DFT results

Task: estimate the r2SCAN meta-GGA result for CaCu5-type YCo5.
Answer: volume 14 Å³ per atom
When it is measured, the volume is 14.02 Å³/atom (diffraction).